Ba2LaNbO6 (C2/m): theory against experiment

Static dielectric constant: calculated: PBEsol 49.5; r2SCAN+D3(BJ) 44.35; r²SCAN 47.5; r2SCAN+D3(BJ)-ATM 45.09 | experiment: 45 (Hakki-Coleman resonator)
Volume: calculated: PET-OMat-S (machine-learned potential) 16.66 Å³/atom; r²SCAN 16.19 Å³/atom; HSE06 16.04 Å³/atom; PBEsol 15.82 Å³/atom; r2SCAN+D3(BJ)-ATM 16.08 Å³/atom; PBE 16.5 Å³/atom; PET-OMAD-S+D3(BJ) (machine-learned potential) 15.73 Å³/atom; MACE-MPA-0 (machine-learned potential) 16.67 Å³/atom; PBE+D3(BJ) 16.1 Å³/atom; PET-MAD-S 1.6+D3(BJ) (machine-learned potential) 16.01 Å³/atom; SevenNet-0 (machine-learned potential) 16.68 Å³/atom; LDA 15.51 Å³/atom; SevenNet-l3i5+D3(BJ) (machine-learned potential) 16.36 Å³/atom; HISS 15.93 Å³/atom | experiment: 16.10 Å³/atom (diffraction); 15.61 Å³/atom (300 K, diffraction)